Formula & Space group & Case & Method & Volume [Å³/atom] & observed \\
\hline
Dy3Ni2Si2 & Pbcm & - & DFT (PBE) & 19 & - \\
Ti2Ni & Fd-3m & under 1.5 GPa & PET-MAD-S 1.6 (machine-learned potential) & 15 & Ti2Ni (Fd-3m) at ambient pressure: volume 14.94 Å³/atom (diffraction) \\
ordered Hf0.5Ti0.5N & P-6m2 & ε_[1-100] = -1%, uniaxial & DFT (PBE) & 11 & - \\
zinc-blende GaSb & F-43m & +3% biaxial strain in the (001) plane & PW91 & 31 & - \\
ζ′-Ag2Ga & - & under 3 GPa & MACE-MPA-0 (machine-learned potential) & 17 & - \\
GaAlNAs & P3m1 & ε_[0001] = -0.75%, uniaxial & PET-OMat-S (machine-learned potential) & 16 & - \\
cubic zirconium dioxide & Fm-3m & - & DFT (PBE) & 11 & volume 10.99 Å³/atom (diffraction) \\
TaRu3 & Pm-3m & +1.5% uniaxial strain along [110] & DFT-LDA & 14 & - \\
Ti2InCN2 & Cm & ε_[100] = +2%, uniaxial & DFT (PBE) & 11 & - \\
PbSiC2 & P-4m2 & - & PET-OMAD-S (machine-learned potential) & 14 & - \\
matlockite-type BaFI & P4/nmm & ε_[100] = +1.6%, uniaxial & CHGNet 0.3.0 (machine-learned potential) & 31 & unstrained BaFI (P4/nmm): volume 28.74 Å³/atom (diffraction) \\
Hf4TiWSi2O16 & P-4m2 & - & PET-OMat-S (machine-learned potential) & 12 & - \\
BaIn4Ge3 & P4/mmm & - & DFT-LDA & 25 & - \\
RuNiAl2 & Fm-3m & - & DFT (PBEsol) & 12 & - \\
CrPS4 (chromium thiophosphate) & C2/m & spin-unpolarized & rev-vdW-DF2 & 17 & CrPS4 (C2): volume 20.16 Å³/atom (diffraction) \\
HfTi4N5 & I4/m & - & LAK & 10 & - \\